1. Cd3ZnSe4 [Pm, monoclinic], neutral Se monovacancy (VSe) (site 1 of 4), 32-atom host supercell: GW (G0W0@r2SCAN) calculated largest spacing between adjacent energy levels near the Fermi level 2.301 eV, calculated energy of the lowest unoccupied state relative to the highest occupied state 2.301 eV
2. Sc6NiGa5 [Cmmm, orthorhombic], (010) surface, 13.9 Å slab: BEEF-vdW calculated energy band gap 0.0 eV
3. PtCuTe4 [P2/m, monoclinic], neutral Te monovacancy (VTe) (next to 1 Cu and 2 Pt), 48-atom host supercell: r2SCAN+SOC density of states within about 0.4 eV of the Fermi energy 0.468 states/eV per atom
4. SiSbTe3 [R-3], sheet, 4 layers: r2SCAN+rVV10 ionization energy 4.8 eV
5. L12 TiPt3 [Pm-3m, cubic], (311) surface, 7.1 Å slab: mTASK WF 4.5 eV [lab value: TiPt3 (Pm-3m): work function 5.02 eV (single crystal, (111) face, ultraviolet photoelectron spectroscopy)]
6. VSeSH [Pm]: r2SCAN+rVV10 (remark: doubtful: it includes the strain energy of another functional's geometry) ΔH_f -0.7 eV atom⁻¹
7. Pt2B [P63/mmc], Pd substituting for Pt, 1 in 16: r2SCAN+SOC density of states within about 0.4 eV of the Fermi energy 0.472 states/eV per atom
8. HfTa4Si3 [I4/mcm, tetragonal], (100) surface, 10.0 Å slab: HSE12s WF 4.6 eV
9. SrCaIn2Al2Te5Se3 [P1, triclinic]: hybrid DFT (HSE06) average nearest-neighbor distance around Se (CN = 2) 2.522 Å
10. Li2H6SO3 [Amm2, orthorhombic]: SG4 (remark: doubtful: it includes the strain energy of another functional's geometry) energy relative to the composition-weighted average of LiH3O2 and LiH3S2 in their C2/m forms 7.359 meV atom⁻¹
11. Hf3S3Se2Te [R3, rhombohedral], 2D slab, thickness of 2 layers: HLE16 calculated E_g^dir 1.253 eV
12. LiTaO2 [P63/mmc, hexagonal], (11-20) surface, 4.3 Å slab: DFT (LDA) WF 3.0 eV
13. Hf2ZnIn [P4/mmm, tetragonal], (110) surface, 4.3 Å slab: DFT-PBEsol WF 3.8 eV
14. LaNi4Si [Cmmm, orthorhombic], neutral La monovacancy (VLa), 36-atom host supercell: MS0 density of states within about 0.4 eV of the Fermi energy 0.626 states/eV per atom
15. GaBN2 [P3m1, trigonal], (11-20) surface, 7.2 Å slab: hybrid DFT (HSE06) EA 2.5 eV
16. IrRh [Pmmn, orthorhombic], (110) surface, 8.8 Å slab: v2-sregTM density of states within about 0.2 eV of the Fermi energy 1.292 states/eV per atom
17. Cr4VTe8 [P-3m1, trigonal], As replacing Te (As(Te)) (4-fold site), substituted fraction x = 1/16: SevenNet-l3i5 (machine-learned potential) substitution energy 0.2 eV
18. NiPd2Sn4 [P1, triclinic]: r2SCAN+rVV10 mean atomic volume 19 Å^3/atom
19. CaFeO2 [P4/mmm, tetragonal]: EV93 net magnetization 1.0 μ_B/atom
20. Ta3Mo4 [I4/mmm, tetragonal], (001) surface, 11.2 Å slab: DFT-PBEsol E_surf 4.2 J/m^2
21. Rb2LiLuCl6 [Fm-3m, cubic]: PBEsol+SOC calculated largest spacing between adjacent energy levels near the Fermi level 5.109 eV, calculated energy of the lowest unoccupied state relative to the highest occupied state 5.109 eV
22. BaSrCuO3 [C2/c, monoclinic]: DFT (r2SCAN) mean atomic volume 16 Å^3/atom
23. BaRhBiO6 [P312, trigonal]: DFT (LDA) calculated energy band gap 0.0 eV
24. Pt7Sn3 [C2/m, monoclinic], (100) surface, 7.6 Å slab: PET-OMat-S (machine-learned potential) E_surf 0.8 J/m^2
25. GaPb11S2Te10 [P1, triclinic]: vdW-DF3-opt2 calculated largest spacing between adjacent energy levels near the Fermi level 0.216 eV, calculated energy of the lowest unoccupied state relative to the highest occupied state 0.000 eV
26. VNi3 [Pmmn, orthorhombic], (100) surface, 8.1 Å slab: DFT (LDA) (remark: doubtful: it includes the strain energy of another functional's geometry) E_surf 2.7 J/m^2
27. Cs2PtF4Br2 [I4/mmm, tetragonal]: PET-MAD-S 1.6+D3(BJ) (machine-learned potential) bulk modulus 19 GPa
28. D022 Pd3In: HISS density of states within about 0.4 eV of the Fermi energy 0.255 states/eV per atom
29. V6AlSn [Pm-3, cubic]: HISS density of states within about 0.4 eV of the Fermi energy 0.434 states/eV per atom, spin polarisation near the Fermi level -24.89 %, largest on-site spin moment 0.376 μB, energy relative to the composition-weighted average of V3Sn and V3Al in their Pm-3n forms 7.045 meV atom⁻¹
30. Nb5Se4 [I4/m], (101) surface, 9.7 Å film: hybrid DFT (HSE06) density of states within about 0.2 eV of the Fermi energy 0.473 states/eV per atom
31. Mn2AuC [R-3m, rhombohedral], (11-20) surface, 8.6 Å slab: WC (remark: doubtful: it includes the strain energy of another functional's geometry) E_surf 2.4 J/m^2
32. In3Al5P6Sb2 [Cm]: DFT-PBEsol density of states within about 0.4 eV of the Fermi energy 0.099 states/eV per atom